crystal, symmetry, system, experiment, functional, result
orthorhombic strontium fluorosilicate (SrSiF6), "Cmc21, orthorhombic", -, -, HSE06, calculated direct band gap 10.17 eV
Ba3MnFe2O9, P63mc, -, -, r2SCAN, E_f -2.37 eV atom⁻¹
cubic BaPbV2O6 (barium lead vanadium oxide), "Fm-3m, cubic", -, -, PBE, elastic shear modulus 93.7 GPa; tensile modulus 238 GPa
Cs2SrSn4Se10, P1, -, -, r²SCAN+rVV10, D_calc 4.58 g/cm³; ΔE vs. competing phases 79 meV per atom; cohesive energy 3.45 eV atom⁻¹
Hf2ZrO6, Pmn21, -, -, r2SCAN, D_calc 8.94 g/cm³; ΔE vs. competing phases 36 meV per atom; cohesive energy 7.69 eV atom⁻¹
monoclinic LaNb3O6 (lanthanum niobium oxide), "Cm, monoclinic", "gap: HSE06, wavelength: 589, thickness: 500", -, "r²SCAN with independent particles and HSE06's gap, at long wavelengths", static refractive index in the independent-particle approximation 2.78; long-wavelength birefringence in the independent-particle approximation 0.725
KLiF2, Pna21, -, -, r2SCAN, mean atomic volume 14.0 Å^3/atom
tetragonal Cs2Cu2TiSe4 (cesium copper titanium selenide), "P42/mcm, tetragonal", -, -, HSEsol, calculated direct band gap 2.69 eV; D_calc 5.22 g/cm³; ΔE vs. competing phases -59 meV per atom
CsCu2F7, Cmmm, -, -, r2SCAN, net magnetization 0.00 μB/atom
monoclinic calcium metavanadate (CaV2O6), "C2/m, monoclinic", -, -, r²SCAN+rVV10, D_calc 3.64 g/cm³; ΔE vs. competing phases -14 meV per atom; cohesive energy 6.09 eV atom⁻¹
BeZr6Cl12, R-3, -, -, HSE06, calculated electronic band gap 1.66 eV
KAuO2, Pmmm, -, -, r2SCAN, E_f -0.91 eV atom⁻¹
hexagonal RbKMgF4 (rubidium potassium magnesium fluoride), "P-6, hexagonal", -, -, PBE0, E_f -3.16 eV atom⁻¹
trigonal Mn2WO6 (manganese tungsten oxide), "P312, trigonal", -, -, r²SCAN+U, E_f -2.07 eV atom⁻¹
hexagonal ZrPdP (zirconium palladium phosphide), "P-62m, hexagonal", -, -, r2SCAN, mean atomic volume 16.0 Å^3/atom
orthorhombic Li2MgGe (lithium magnesium germanide), "Pmmn, orthorhombic", -, -, r2SCAN, net magnetization 0.00 μB/atom
Cs4SrSn3Se9, R3, -, -, r2SCAN, elastic shear modulus 10 GPa; tensile modulus 25 GPa
Na2Ba2(O2)3, I213, -, -, r2SCAN, E_f -1.63 eV atom⁻¹
trigonal LaTiAsO6, "P312, trigonal", -, -, r2SCAN, D_calc 5.21 g/cm³; ΔE vs. competing phases 77 meV per atom; cohesive energy 5.94 eV atom⁻¹
tetragonal CaSe·2H2O, "P4mm, tetragonal", compare: mixture, -, LDA against the same mixture, ΔE_LDA vs. competing-phase mixture 48 meV per atom
(C2H6O)(Cl2), P21/m, -, -, r²SCAN+D4, E_f -0.30 eV atom⁻¹
tetragonal BaSr2As2 (barium strontium arsenide), "I-42d, tetragonal", -, -, r2SCAN, mean atomic volume 34.3 Å^3/atom
hexagonal aluminum trifluoride (AlF3), "P6/mmm, hexagonal", -, "AlF3 (R-3c): bulk modulus = 53.06 GPa (powder, 295 K, diamond-anvil X-ray diffraction)", r2SCAN, bulk modulus B 110 GPa
monoclinic EuGd3C2Cl3, "P21/m, monoclinic", -, -, PBE, net magnetization 3.11 μB/atom